Calculated properties

Formula, Symmetry, System, Method, Remark, Result, lab value
RhHfSi2, #31, at the lattice parameters of HfNiSi2, r2SCAN meta-GGA, -, average nearest-neighbor distance 2.464 angstrom; average Rh-site bond length (7 nearest neighbors) 2.466 angstrom, -
ordered BeS0.2Te0.8, #160, "under biaxial strain of +2% in the (10-10) plane, other dimensions fixed", DFT-LDA, -, calculated minimum direct band gap 1.689 eV, -
AgPtTi4, #123, -, DFT (PBEsol), -, volume 16 Å³/atom, -
SbNbO4, Cmc21, +0.8% biaxial strain in the (001) plane, HSE06 hybrid DFT, -, volume 14 Å³/atom, unstrained SbNbO4 (Pna21): volume = 13.47 Å³/atom (diffraction)
ScMgNO, #123, under uniaxial strain of +1.2% in the [001] direction, r2SCAN meta-GGA, -, calculated minimum direct band gap 1.264 eV, -
GaSb, R-3m, "+2% uniaxial strain along [0001], other dimensions held", HSE06 hybrid DFT, -, calculated band gap 0.4 eV, "unstrained GaSb (zincblende, F-43m): band gap = 0.81 eV (4 K)"
MgBiSbF12, P1, -, r²SCAN+D3(BJ), -, lowest zone-center optical phonon frequency (negative if imaginary) 73.56 cm^-1, -
orthorhombic Sb2Se3, -, -2% (010) biaxial strain, HSE06+D3, -, volume 27 Å³/atom, unstrained Sb2Se3 (Pnma): volume = 26.92 Å³/atom (diffraction)
Ca6Se3TeS2, #12, -, HSE06 hybrid DFT, doubtful: it includes the strain energy of another functional's geometry, mixing enthalpy with respect to R-3m Ca2SeTe and R-3m Ca2SeS 19.63 meV atom⁻¹, -
InRb2Br5, #123, -, DFT (PBEsol), -, electron effective mass 0.43 m_0, -
In6Ir, #123, at 4 gigapascals, r2SCAN meta-GGA, -, unit cell dimension a 4.525 angstrom; cell length c 7.763 angstrom; theoretical density 9.203 g cm⁻³; average nearest-neighbor distance 2.866 angstrom; shortest bond length from In to its first coordination sphere 2.732 angstrom; largest In–ligand distance in the first coordination shell 3.263 angstrom, -
Ca2GeSe3, #164, -, DFT (PBEsol), without LO-TO splitting, highest optical phonon frequency at Γ 254 cm^-1, -